When cubic Laves phase Fe2Np is calculated with r²SCAN, the magnetic moment is 0.02 μ_B/atom. When it is measured, the saturation moment per atom is 1.127 μB (polycrystal, magnetization). When AlLuCs2O4 (space group I-4, No. 82) is calculated with HSE06, the magnetic moment is 0.00 μ_B/atom. We ran r2SCAN+rVV10 on AlF3·3H2O (space group Pc) and found that its magnetic moment is 0.00 μ_B/atom. When NiAs-type BaO (space group P63/mmc) is calculated with HSEsol, the magnetic moment is 0.00 μ_B/atom. We ran PBEsol on ThTc2Ru2B4 (space group P42) and found that its magnetic moment is 0.00 μ_B/atom. When Ti2CBr2 (space group R-3m, No. 166) is calculated with r2SCAN+D3, the magnetic moment is 0.00 μ_B/atom. We ran r²SCAN on BiTl2Na (space group F-43m, No. 216) and found that its magnetic moment is 0.00 μ_B/atom. We ran r2SCAN+U on Fe2NiSiO6 (space group R3, No. 146) and found that its magnetic moment is 0.80 μ_B/atom. We ran r2SCAN+U on MgFeF6 (space group P-1) and found that its magnetic moment is 0.00 μ_B/atom. When K2CrSe2 (space group Immm) is calculated with r²SCAN, the magnetic moment is 0.00 μ_B/atom. We ran r2SCAN+rVV10 on InO2H (space group P2_13, No. 198) and found that its magnetic moment is 0.00 μ_B/atom. When LiRhH3 (space group Pm-3m) is calculated with r²SCAN, the magnetic moment is 0.00 μ_B/atom.